PW91 gives wurtzite InN (P63mc) (+0.5% biaxial strain in the (11-20) plane) (remark: without LO-TO splitting) a top zone-centre optical mode of 522 cm⁻¹. Experimentally, InN (F-43m) has a highest zone-centre phonon of 457 cm⁻¹ (film, Raman scattering).

DFT (PBEsol) predicts that AgPdAu2 (#216) has a density of states N(E) averaged over approximately E_F ± 0.2 eV of 0.296 states/eV per atom and a ⟨v_F⟩ of 9.312 10⁵ m/s.

DFT (PBEsol) predicts that CuGaSe2 (P4/mmm) (+1.5% uniaxial strain along [001]) has a lattice parameter a of 3.692 angstrom, a length of lattice vector c of 5.243 angstrom, a density ρ of 6.766 g/cm^3, a mean nearest-neighbour (NN) spacing of 2.611 angstrom, a minimum first-shell distance around Cu of 2.611 angstrom and a maximum first-shell bond length around copper of 2.621 angstrom. In the lab, unstrained CuGaSe2 (chalcopyrite, I-42d) shows a density of 5.56 g/cm³.

HSE06@PBE gives Zn2HgCd3Te6 (#156) (at 4.5 GPa) a calculated minimum direct energy gap of 1.275 eV.

GFN1-xTB (tight binding) gives ordered Sn0.0625Ge0.0625Si0.875 (#111) a B_0 of 83 GPa.

optB88-vdW gives Cr2PAs (P-6m2) (at 6 GPa) a density of states N(E) averaged over approximately E_F ± 0.2 eV of 0.673 states/eV per atom, a spin polarization near the Fermi level of 20.49 % and a largest single-site spin moment (m_max) of 2.020 μB.

GFN1-xTB (tight binding) gives Pb4CdSe5 (I4/mmm) (remark: without LO-TO splitting) a top zone-centre optical mode of 171 cm⁻¹.

DFT (PBE) predicts that InZnCuSb2 (#47) (remark: doubtful) has a density of states at the Fermi level of 0.459 states/eV per atom.

DFT (PBE) gives TiZrBa2O6 (#123) ((001) biaxial strain, ε = -4.5%) a lattice parameter a of 3.966 angstrom, a length of lattice vector c of 8.499 angstrom, a density ρ of 6.332 g/cm^3, a mean nearest-neighbour (NN) spacing of 2.156 angstrom, a minimum first-shell distance around O of 1.983 angstrom and a maximum first-shell bond length around oxygen of 2.224 angstrom.

SevenNet-l3i5 (machine-learned potential) gives Ga2In2As3Sb (#160) a B_0 of 47 GPa.

PBE+D3(BJ) predicts that CdSn5O6 (#99) (remark: doubtful: the gap is so narrow that the bands may be crossed or inverted) has a calculated minimum direct energy gap of 1.013 eV.

vdW-DF-C09 predicts that TiVO4 (I-4m2) (started as Pmn21) (remark: doubtful: it includes the strain energy of another functional's geometry) has an energy difference ΔE with respect to the P21/c phase of 44.10 meV atom⁻¹.

DFT (r2SCAN) gives TaBiSr2O6 (#148) a reciprocal of the direction-averaged inverse hole effective mass of 0.472 mₑ.

rVV10 predicts that Mo2WNbSe8 (#187) has a ΔE_f of -0.60 eV atom⁻¹.

PET-MAD-S 1.6 (machine-learned potential) predicts that TeMoO6 (#65) (remark: without LO-TO splitting) has a top zone-centre optical mode of 984 cm⁻¹.

DFT (PBEsol) gives Sn2Ge3SiN8 (#8) ((001) biaxial strain, ε = +0.5%) an E_strained − E_unstrained of 0.819 meV atom⁻¹ and a direction-averaged in-plane stress σ_ip (positive for tension) of 2.446 GPa.

PBE+D3(BJ) gives Re2S3Se (P3m1) a volume per atom of 17.4 Å³ per atom.

DFT (PBE) gives PdNiSi4 (R-3m) (at 2.5 GPa) a calculated energy band gap of 0.00 eV.

DFT (PBEsol) gives LuGa3O6 (#146) a calculated minimum direct energy gap of 2.607 eV.

DFT (LDA) gives cubic TiBaO3 (under uniaxial strain of -1% in the [001] direction) (remark: doubtful: the differences between the cells may be largely numerical noise or rounding) a m_e* of 0.54 mₑ. In experiments on TiBaO3 (P4mm), the electron mass is 6.5 m_e (n-type).

PET-OMat-S+D3(BJ) (machine-learned potential) predicts that AlGa3P2As2 (#8) (under uniaxial strain of -0.75% in the [001] direction) has a volume per atom of 21.4 Å³ per atom.

DFT (PBE) gives a two-dimensional crystal of SnO (ε_biax = -1% in plane) an E_strained − E_unstrained of 0.875 meV atom⁻¹ and an average in-plane stress σ_2D (+ tensile, − compressive) of -0.420 N/m.

EAM (force field) gives Pb2Mo (#181) (-2.25% strain along [1-100], no Poisson relaxation) an E_strained − E_unstrained of 5.908 meV atom⁻¹ and a uniaxial stress (tension positive) of -3.396 GPa.

GFN1-xTB (tight binding) gives BN (#42) (under uniaxial strain of -1% in the [010] direction) (remark: without LO-TO splitting) a top zone-centre optical mode of 1255 cm⁻¹. As measured, unstrained BN (hexagonal, AA' stacking, P63/mmc) has a highest zone-centre phonon of 1366 cm⁻¹ (Raman spectroscopy).

MACE-MPA-0 (machine-learned potential) predicts that Ta2ScLaO8 (#82) has a volume per atom of 12.9 Å³ per atom.

WC predicts that PtW3 (#221) has a density of states N(E) averaged over approximately E_F ± 0.2 eV of 0.743 states/eV per atom and a ⟨v_F⟩ of 6.337 10⁵ m/s.

DFT (PBEsol) predicts that SnBaF4 (#166) has a volume per atom of 17.8 Å³ per atom.

MACE-MPA-0 (machine-learned potential) gives NbSnO3 (#221) a B_0 of 191 GPa.

DFT (PBE) predicts that AsNbO4 (#115) (remark: doubtful: it includes the strain energy of another functional's geometry) has a ΔE_f of -1.74 eV atom⁻¹.

DFT (PBEsol) predicts that GaInPSb (#156) (at 3 GPa) has a lattice parameter a of 4.154 angstrom, a length of lattice vector c of 6.852 angstrom, a density ρ of 5.468 g/cm^3, a mean nearest-neighbour (NN) spacing of 2.445 angstrom, a minimum first-shell distance around In of 2.532 angstrom and a maximum first-shell bond length around indium of 2.769 angstrom.

DFT (r2SCAN) gives SiO2 (Imma) (-0.8% biaxial strain in the (100) plane) (remark: without LO-TO splitting) a top zone-centre optical mode of 1277 cm⁻¹. As measured, unstrained SiO2 (P42/mnm) has a highest zone-centre phonon of 966.2 cm⁻¹ (Raman).

DFT (PBE) gives ordered GaTe0.5Se0.5 (#69) ((001) biaxial strain, ε = +0.5%) a volume per atom of 26.8 Å³ per atom.